DFT results

CdHgZn2Se4 (space group Cm, no. 8)
functional: Stillinger-Weber (force field)
atomic volume: 25.2 Å³ per atom

In3Ga2As4Bi (space group R3m, no. 160)
functional: r²SCAN
atomic volume: 28.0 Å³ per atom

Rb2AuH5 (space group I4mm, no. 107)
functional: r²SCAN
atomic volume: 19.8 Å³ per atom

rhombohedral BFO (space group R3c, no. 161)
functional: r2SCAN+rVV10
atomic volume: 12.3 Å³ per atom
observed: volume = 12.48 Å³/atom (diffraction)

ZrAl3-type Pd3In (space group I4/mmm, no. 139), +1% (100) biaxial strain
functional: GGA-PBEsol
atomic volume: 15.7 Å³ per atom

ScAlN2 (space group R3m)
functional: GGA-PBEsol
atomic volume: 12.3 Å³ per atom

CuCN (space group P6mm)
functional: r2SCAN+D3(BJ)
atomic volume: 14.7 Å³ per atom

RbLiZnS2 (space group C2/c, no. 15)
functional: PET-OMat-S (machine-learned potential)
atomic volume: 22.9 Å³ per atom